[r²SCAN] Cu2Ba2O3 (C2/m): particle elongation (Gibbs–Wulff construction) = 1.48, flatness of the equilibrium crystal shape = 1.04, relative area of the most exposed facet family in the Wulff construction = 56 %, weighted surface energy of the Wulff shape = 0.47 J m⁻², energy of formation of a 5 nm nanocrystal = -1.749 eV/atom, equilibrium morphology sphericity = 0.87
[r²SCAN] Co2HfSi2(103) slab (I4/mmm), no spin: work function = 4.55 eV
[r²SCAN] Ti2PN (P6_3/mmc): G-modulus = 140 GPa, elastic modulus = 344 GPa
[r²SCAN] Cu4ThLi(111) slab (F-43m) (remark: on the Cu side of (111), C next to Th, H to Cu and Th): energy barrier for dissociating gaseous CH4 on the surface (r²SCAN) = 0.60 eV, r2SCAN CH4* dissociation barrier = 0.78 eV, CH4 dissociation TS energy (r2SCAN) = 0.60 eV
[r2SCAN+U] WFe5Sr9O21 (Cm): E_f = -2.55 eV/atom
[r²SCAN] full-Heusler TiFe2Si, elements: Fe and Ti: ΔE for the lowest-energy Fe↔Ti site swap = 3.19 eV
[PBEsol against the same mixture relaxed again] ScBe3N3 (P6_3/mmc), compare: mixture: PBEsol energy relative to the mixture of competing phases = 74 meV per atom
[r²SCAN] IrLaO3(001) slab (Pnma): surface energy per unit area = 1.57 J m⁻²
[r²SCAN] IrTiSi (F-43m): volume per atom = 16.6 Å^3/atom
[r²SCAN] Lu3Mg2GaHf2O12 (I41/acd): E_f = -3.40 eV/atom
[r2SCAN+rVV10] ZrInTe (P4/nmm): bulk elastic modulus = 89 GPa
[r2SCAN+rVV10] AlNaS2(10-14) slab (R-3m): valence band maximum below the vacuum level = 5.59 eV
[r²SCAN] Ta2TlKTe2O12(011) slab (Imm2): surface energy per unit area = 1.09 J m⁻²
[HSE06] SnCd30Se21S11 (Cm): calculated direct gap E_g^dir = 1.42 eV
[r²SCAN] Ge3Si(11-20) slab (P3m1): valence band maximum below the vacuum level = 4.94 eV
[r2SCAN+rVV10] wurtzite-stannite CdCu2SiS4(120) slab: surface energy per unit area = 0.46 J m⁻²
[r²SCAN] Ti3N(10-12) slab (P6_3/mmc): work function = 3.77 eV
[r2SCAN+U] MoO3 (P63cm): E_f = -1.89 eV/atom [observed: MoO3 (Pnma): formation enthalpy = -745.3 kJ/mol, or -1.931 eV/atom (298 K, Kubaschewski thermochemical tables)]
[r²SCAN] V2AsSe (P-6m2): volume per atom = 17.6 Å^3/atom
[r2SCAN+rVV10] AcKTe2 (Fd-3m): E_f = -1.76 eV/atom
[r2SCAN+rVV10] Zn7CdRh8Sb8 (Fm-3m): G-modulus = 37 GPa, elastic modulus = 99 GPa
[r2SCAN+U] YCuO3 (C2): E_f = -2.24 eV/atom
[r²SCAN] cubic antiperovskite Ca3SbN: volume per atom = 22.8 Å^3/atom [observed: volume = 22.87 Å³/atom (diffraction)]
[HSEsol] BaCN2 (I4/mcm): calculated E_g = 3.75 eV
[r2SCAN+rVV10] CdBeSiS4 (I-4): calculated direct gap E_g^dir = 3.37 eV
[r2SCAN+D4] GeS2 (P4_2/nmc): bulk elastic modulus = 33 GPa [observed: GeS2 (amorphous): bulk modulus = 13.5 GPa]
[HSE06] Gd3K3O5NH (Cm): calculated E_g = 4.42 eV
[r2SCAN+U] TiBO3 (C2/c): crystallographic density D_x = 3.73 g/cm³, energy above the convex hull of competing phases = -44 meV per atom
[r2SCAN+rVV10] GaPtCu2 (P4/mmm): volume per atom = 13.0 Å^3/atom
[G0W0@r2SCAN (with r2SCAN's spin-orbit coupling added)] Zn5In4As4Te5 (Imm2): calculated spin-orbit-corrected G0W0 minimum direct gap = 1.06 eV
[an optimally tuned hybrid with spin-orbit coupling] CuLu2NaSe4 (P2/m): calculated E_g = 2.48 eV
[r²SCAN] cubic perovskite SrCrO3 (Pm-3m): volume per atom = 11.1 Å^3/atom